Calculated properties

formula; symmetry; system; functional; remark; average volume per atom [Å³ per atom]; experiment
Sr2NbSnO6; P4/mmm; -; PBEsol; -; 13.4; -
orthorhombic RbEuBr3; Cmcm, No. 63; -; PBE+U; -; 38.5; -
monoclinic CuVO2F2; P2_1/c, No. 14; -; PBE+U; -; 10.9; -
CoNi4Cu5; P-6m2; -; PBEsol; doubtful; 10.7; -
orthorhombic GaSbSe3; Immm, No. 71; -; PBE; -; 24.5; -
alpha-trilithium nitride; -; biaxially strained by -3% in the (10-10) plane; PET-MAD-S 1.6 (machine-learned potential); -; 10.4; unstrained Li3N (P6/mmm): volume = 11.36 Å³/atom (diffraction)
3R-molybdenum(IV) sulfide; R3m, No. 160; +2.4% uniaxial strain parallel to [11-20]; r2SCAN+rVV10; -; 18.2; unstrained MoS2 (R3m): volume = 17.61 Å³/atom (diffraction)
tetragonal indium(II) telluride; I4/mcm, No. 140; biaxially strained by +2% in the (001) plane; PBEsol; -; 31.5; unstrained InTe (Fm-3m): volume = 29.22 Å³/atom (diffraction)
delta3-molybdenum mononitride; -; +1.5% uniaxial strain parallel to [0001]; PBE; -; 10.2; unstrained MoN (P63mc): volume = 10.01 Å³/atom (diffraction)
cubic FeNi2O4; Fd-3m, No. 227; -; PBE; doubtful: a missing or small moment may come from starting with too little spin, or none; 9.5; -
tetragonal ScNbSn4; I422, No. 97; biaxially strained by +1.5% in the (110) plane; PBEsol; -; 23.4; -
trigonal ordered Ga0.75Al0.25P; P3m1, No. 156; +2% uniaxial strain parallel to [0001]; LDA; -; 20.3; -
SnO2; P42/nmc; -; r²SCAN; -; 11.4; SnO2 (P42/mnm): volume = 11.92 Å³/atom (diffraction)
tetragonal BaFe2SnO6; P4/mmm, No. 123; P = 1.5 GPa; PBE; -; 11.8; -
WC-type tantalum monoarsenide; -; -; PBE; -; 17.6; -
trigonal Ge2Sn; P3m1, No. 156; -; r²SCAN; -; 26.8; -
8H-zinc(II) sulfide; -; biaxially strained by -2% in the (0001) plane; LDA; -; 18.5; unstrained ZnS (8-layer polytype, P63mc): volume = 19.71 Å³/atom (diffraction)
tetragonal Mn6SiSnC2; P4/mmm, No. 123; -; PET-OMat-S (machine-learned potential); -; 11.1; -
monoclinic ordered Sn0.5Si0.5O2; Cc, No. 9; -; PBE; -; 20.0; -
orthorhombic TaW4Mo3; Cmmm, No. 65; -1% uniaxial strain parallel to [010]; r²SCAN; -; 16.0; -
trigonal lithium calcium hexafluoroaluminate; P-31c, No. 163; -; PET-OMat-S (machine-learned potential); -; 12.1; volume = 11.57 Å³/atom (diffraction)
trigonal ordered Sn0.75Si0.25; P3m1, No. 156; -; PET-MAD-S 1.6 (machine-learned potential); -; 31.3; -
monoclinic LaScSi2O7; C2, No. 5; -; r²SCAN; -; 12.8; -
cubic ordered CuI0.25Cl0.75; P-43m, No. 215; biaxially strained by -2% in the (111) plane; optB88-vdW; -; 21.3; -
theta-Al2O3; C2/m; -; r2SCAN+rVV10; -; 9.3; volume = 9.37 Å³/atom (diffraction)
α-nickel monosulfide; -; +2% uniaxial strain parallel to [1-100]; LDA; -; 12.5; unstrained NiS (P63/mmc): volume = 13.71 Å³/atom (300 K, diffraction)
trigonal Cd2ZnBr6; P-3m1, No. 164; -; PET-OMAD-S+D3(BJ) (machine-learned potential); -; 25.6; -
rhombohedral ordered Sc0.8In0.2N; R-3m, No. 166; -; MACE-MPA-0+D3(BJ) (machine-learned potential); -; 11.5; -
orthorhombic HfV3N4; Cmmm, No. 65; -; SevenNet-0 (machine-learned potential); -; 9.5; -
rhombohedral RuCo3Si8; R-3m, No. 166; biaxially strained by +1.2% in the (0001) plane; r²SCAN; -; 13.3; -
monoclinic Mo4S3Se3Te2; Pm, No. 6; biaxially strained by -3% in the (001) plane; PET-MAD-S 1.6+D3(BJ) (machine-learned potential); -; 19.8; -
monoclinic SrLa2SnO6; P2_1/c, No. 14; -; SevenNet-0 (machine-learned potential); -; 16.1; -